DFT results

HSEsol predicts that Ba4Ru3O10 in Cmce, #64 has a length of lattice vector a of 5.712 Å, a unit cell dimension b of 13.095 Å and a unit cell dimension c of 12.908 Å. In experiments on it, a = 5.759, b = 13.228, c = 13.034 Å (single crystal, 20 K, synchrotron single-crystal X-ray diffraction, on the paper's own axes).